{"compound": "YNiAl2Si", "space_group": "I4/mmm", "method": "PBE", "mass density [g/cm³]": 4.58, "energy above the lowest-energy combination of other phases [meV per atom]": 83, "cohesion energy [eV/atom]": 4.67, "electronic density of states at the Fermi level N(E_F) [per eV per atom]": 0.58}
{"compound": "LiAlVN3", "space_group": "Cc", "method": "r2SCAN", "formation energy from the elements [eV/atom]": -1.18}
{"compound": "CdSi4P4Cl2", "space_group": "#164", "method": "r2SCAN", "theoretical minimum vertical gap between the valence and conduction bands [eV]": 2.12}
{"compound": "In4Se3", "space_group": "Pnnm", "method": "r2SCAN+rVV10", "mass density [g/cm³]": 5.96, "energy above the lowest-energy combination of other phases [meV per atom]": 9, "cohesion energy [eV/atom]": 3.22}
{"compound": "CePtSi2", "space_group": "Cmcm", "method": "PBE", "cell volume per atom [Å^3/atom]": 18.9, "observed": "volume 18.99 Å³/atom (diffraction)"}
{"compound": "CoMnO2", "space_group": "Pna21", "method": "r2SCAN+U+rVV10", "formation energy from the elements [eV/atom]": -1.56}
{"compound": "RhSc8", "space_group": "#189", "method": "PBE", "formation energy from the elements [eV/atom]": -0.21}
{"compound": "PdVO3", "space_group": "Cmcm", "method": "r2SCAN", "remark": "the magnetic order is undecided", "net magnetic moment μ [μ_B/atom]": 0.20}
{"compound": "KAuH2", "space_group": "I4/mcm", "method": "an optimally tuned hybrid (PBE-based, with a spin-orbit correction)", "theoretical E_g^dir − E_g (optimally tuned hybrid) [eV]": 1.54}
{"compound": "hexagonal cesium nickel fluoride", "method": "r2SCAN+U+rVV10", "theoretical minimum vertical gap between the valence and conduction bands [eV]": 5.16}
{"compound": "LiBe2AlF8", "space_group": "C2/m", "method": "r2SCAN", "formation energy from the elements [eV/atom]": -3.52}
{"compound": "YB6", "space_group": "Pm-3m", "method": "PBE", "net magnetic moment μ [μ_B/atom]": 0.00}
{"compound": "RbFeCl3", "space_group": "I4132", "method": "r2SCAN", "mass density [g/cm³]": 3.33, "cohesion energy [eV/atom]": 3.35}
{"compound": "CsLiMoO4", "space_group": "F-43m", "method": "the RPA on formation and cohesion (on PBEsol's orbitals)", "RPA atomization energy per atom [eV/atom]": 4.80, "energy of formation from the elements within the RPA [eV/atom]": -2.20}
{"compound": "Cr2RbSbSe2", "space_group": "#187", "method": "r2SCAN+rVV10", "theoretical band gap E_g [eV]": 0.13}
{"compound": "calcium", "space_group": "#191", "method": "r2SCAN", "cell volume per atom [Å^3/atom]": 43.7, "observed": "Ca (Fm-3m): volume 43.93 Å³/atom (298 K, diffraction)"}
{"compound": "BeY2Ca2N4", "space_group": "#139", "method": "HSE06", "theoretical minimum vertical gap between the valence and conduction bands [eV]": 1.59}
{"compound": "SrLi4P2", "space_group": "#166", "method": "G0W0 with the Wannier-Mott model (from r2SCAN)", "remark": "with the Wannier-Mott model standing in for that equation, estimated for the indirect exciton, with the direct one at 2.86 eV", "theoretical optical bandgap at the G0W0/BSE level [eV]": 2.05}
{"compound": "KNaAu2O4", "space_group": "Amm2", "method": "r2SCAN+rVV10", "net magnetic moment μ [μ_B/atom]": 0.00}
{"compound": "AuTlS2", "space_group": "#14", "method": "r2SCAN+rVV10", "bulk modulus B [GPa]": 30}
{"compound": "M'-yttrium tantalate", "space_group": "#13", "method": "r2SCAN", "formation energy from the elements [eV/atom]": -3.57, "observed": "formation enthalpy -2067 kJ/mol (M' monoclinic, powder, 298 K, oxide melt solution calorimetry with literature oxide enthalpies)"}
{"compound": "thorium disulfide", "space_group": "#189", "method": "r2SCAN", "formation energy from the elements [eV/atom]": -2.29, "observed": "ThS2 (Pnma): formation enthalpy -626.3 kJ/mol (298 K)"}
{"compound": "Cu2TlKS2", "space_group": "#129", "method": "HSE06", "theoretical band gap E_g [eV]": 0.00}
{"compound": "IrLi4O4", "space_group": "#47", "method": "r2SCAN", "cell volume per atom [Å^3/atom]": 10.6}
{"compound": "Zn4Ir2Tm", "space_group": "#136", "method": "r2SCAN", "mass density [g/cm³]": 11.93, "energy above the lowest-energy combination of other phases [meV per atom]": 56, "electronic density of states at the Fermi level N(E_F) [per eV per atom]": 0.45}
{"compound": "FeLiNa2F6", "space_group": "#225", "method": "r2SCAN+U", "mass density [g/cm³]": 3.20, "energy above the lowest-energy combination of other phases [meV per atom]": 52}
{"compound": "Fe2NaF6", "space_group": "#1", "method": "r2SCAN+U", "mass density [g/cm³]": 3.49, "energy above the lowest-energy combination of other phases [meV per atom]": 26}
{"compound": "kamiokite (Mo3Fe2O8)", "method": "r2SCAN+U", "net magnetic moment μ [μ_B/atom]": 0.00}
{"compound": "Ni3Ca2As4", "space_group": "#99", "method": "r2SCAN", "mass density [g/cm³]": 5.83, "energy above the lowest-energy combination of other phases [meV per atom]": 24, "cohesion energy [eV/atom]": 4.03, "electronic density of states at the Fermi level N(E_F) [per eV per atom]": 0.52}
{"compound": "KNiP3O9", "space_group": "R3", "method": "r2SCAN+U", "remark": "the magnetic order is undecided", "net magnetic moment μ [μ_B/atom]": 0.14}
{"compound": "orthorhombic dicalcium silicide", "space_group": "#62", "method": "r2SCAN", "mass density [g/cm³]": 2.18, "energy above the lowest-energy combination of other phases [meV per atom]": -43, "cohesion energy [eV/atom]": 3.49, "observed": "density 2.12 g/cm³ (X-ray)"}
{"compound": "orthoferrite SmFeO3", "space_group": "Pnma", "method": "r2SCAN", "remark": "4f moments left out", "net magnetic moment μ [μ_B/atom]": 0.00, "observed": "saturation moment per atom 0.0082 μB (orthoferrite, in a saturating field, weak ferromagnetic moment of canted antiferromagnet)"}